With DFT-PBEsol, we obtain for cubic ordered Cs0.25Na0.75F (space group Pm-3m) a mass per unit volume of 3.191 g/cm^3, a mean nearest-neighbor separation of 2.624 angstrom, a lattice parameter a of 5.249 angstrom, an average distance from Cs to its 6 nearest neighbors of 2.624 angstrom and an average distance from Na to its 6 nearest neighbors of 2.624 angstrom.
With DFT-PBEsol, we obtain for cubic PtZrGe (space group F-43m) a mass per unit volume of 10.33 g/cm^3, a mean nearest-neighbor separation of 2.656 angstrom, a lattice parameter a of 6.134 angstrom and a mean bond length between the Zr site and its 4 nearest neighbours of 2.656 angstrom.
Calculations on B2 GaIr with DFT-PBEsol yield a mass per unit volume of 15.81 g/cm^3, a mean nearest-neighbor separation of 2.614 angstrom, a lattice parameter a of 3.019 angstrom and a mean bond length between the Ga site and its 8 nearest neighbours of 2.614 angstrom. When it is measured, a = 3.004 Å (diffraction).
Calculations on Al2ZnO4 spinel with DFT-PBEsol yield a mass per unit volume of 4.587 g/cm^3, a mean nearest-neighbor separation of 1.922 angstrom, a lattice parameter a of 8.098 angstrom and an average distance from Zn to its 4 nearest neighbors of 1.950 angstrom. In experiments on it, the density is 4.62 g/cm³ (gahnite) and a = 8.086 Å (spinel, X-ray diffraction).
With DFT-PBEsol, we obtain for rhombohedral PtRu5 (space group R32) a mass per unit volume of 14.28 g/cm^3, a mean nearest-neighbor separation of 2.649 angstrom, a lattice parameter a of 4.683 angstrom, a c lattice constant of 12.86 angstrom and a mean bond length between the Pt site and its 12 nearest neighbours of 2.680 angstrom.
Calculations on cubic ordered Cs0.25Rb0.75Cl (space group Pm-3m) with DFT-PBEsol yield a mass per unit volume of 2.996 g/cm^3, a mean nearest-neighbor separation of 3.326 angstrom, a lattice parameter a of 6.652 angstrom, an average distance from Rb to its 6 nearest neighbors of 3.326 angstrom and an average distance from Cs to its 6 nearest neighbors of 3.326 angstrom.
With DFT-PBEsol, we obtain for cubic Mg3CaO4 (space group Pm-3m) a mass per unit volume of 3.452 g/cm^3, a mean nearest-neighbor separation of 2.200 angstrom, a lattice parameter a of 4.399 angstrom, an average distance from Ca to its 6 nearest neighbors of 2.200 angstrom and an average distance from Mg to its 6 nearest neighbors of 2.200 angstrom.
With DFT-PBEsol, we obtain for tetragonal BeLiSb (space group P4/nmm) a mass per unit volume of 4.337 g/cm^3, a mean nearest-neighbor separation of 2.635 angstrom, a lattice parameter a of 4.028 angstrom, a c lattice constant of 6.500 angstrom and a mean bond length between the Sb site and its 4 nearest neighbours of 2.534 angstrom.
Calculations on AuCu3-type YIn3 (space group Pm-3m) (+1.5% biaxial strain in the (001) plane) with DFT-PBEsol yield a mass per unit volume of 7.411 g/cm^3, a mean nearest-neighbor separation of 3.237 angstrom, a shortest Y nearest-neighbour distance of 3.237 angstrom, a longest Y bond length in the first coordination shell of 3.277 angstrom and a strain perpendicular to the (001) plane of -0.955 %.
With DFT-PBEsol, we obtain for Pb2MoWO8 (space group I-4) a mass per unit volume of 7.710 g/cm^3, a mean nearest-neighbor separation of 1.923 angstrom, a lattice parameter a of 5.447 angstrom, a c lattice constant of 11.94 angstrom, an average distance from W to its 4 nearest neighbors of 1.800 angstrom and an average distance from Mo to its 4 nearest neighbors of 1.781 angstrom. Experiment gives PbMo0.5W0.5O4 (alloy, tungstenian wulfenite (chillagite), I41/a) a density of 7.5 g/cm³ (single crystal, natural mineral, specific gravity, W:Mo about 1:1).
With DFT-r2SCAN, we obtain for trigonal TaAlCN (space group P3m1) a mass per unit volume of 7.770 g/cm^3, a mean nearest-neighbor separation of 1.990 angstrom, a lattice parameter a of 3.233 angstrom, a c lattice constant of 5.522 angstrom and a mean bond length between the Ta site and its 4 nearest neighbours of 2.058 angstrom.
With DFT-PBEsol, we obtain for Ti2CN (space group R-3m) a mass per unit volume of 5.272 g/cm^3, a mean nearest-neighbor separation of 2.123 angstrom, a lattice parameter a of 3.002 angstrom, a c lattice constant of 14.74 angstrom and a mean bond length between the Ti site and its 6 nearest neighbours of 2.124 angstrom.
Calculations on Al (space group Fm-3m) (+0.75% biaxial strain in the (001) plane) with DFT-PBEsol (remark: doubtful: the k-mesh, or the interpolation on it, may be too coarse) yield a mass per unit volume of 2.735 g/cm^3, a mean nearest-neighbor separation of 2.846 angstrom, a shortest Al nearest-neighbour distance of 2.846 angstrom, a longest Al bond length in the first coordination shell of 2.860 angstrom and a strain perpendicular to the (001) plane of -0.222 %. Experimentally, unstrained Al (Fm-3m) has a density of 2.7 g/cm³ (cast).
Calculations on cubic Be2C (space group Fm-3m) (+1.6% (001) biaxial strain) with DFT-PBEsol yield a mass per unit volume of 2.416 g/cm^3, a mean nearest-neighbor separation of 1.886 angstrom, a shortest C nearest-neighbour distance of 1.886 angstrom, a longest C bond length in the first coordination shell of 1.886 angstrom and a strain perpendicular to the (001) plane of -0.093 %. As measured, unstrained Be2C (Fm-3m) has a density of 2.42 g/cm³.
With DFT-r2SCAN, we obtain for alpha-Sn (+2.25% (110) biaxial strain) a mass per unit volume of 5.396 g/cm^3, a mean nearest-neighbor separation of 2.863 angstrom, a shortest Sn nearest-neighbour distance of 2.863 angstrom, a longest Sn bond length in the first coordination shell of 2.886 angstrom and a strain perpendicular to the (110) plane of -1.344 %. Experimentally, unstrained Sn (gray, Fd-3m) has a density of 5.76 g/cm³.
Calculations on trigonal CSi3 (space group P3m1) with DFT-r2SCAN yield a mass per unit volume of 2.717 g/cm^3, a mean nearest-neighbor separation of 2.026 angstrom, a lattice parameter a of 3.404 angstrom, a c lattice constant of 5.863 angstrom and a mean bond length between the C site and its 4 nearest neighbours of 2.010 angstrom.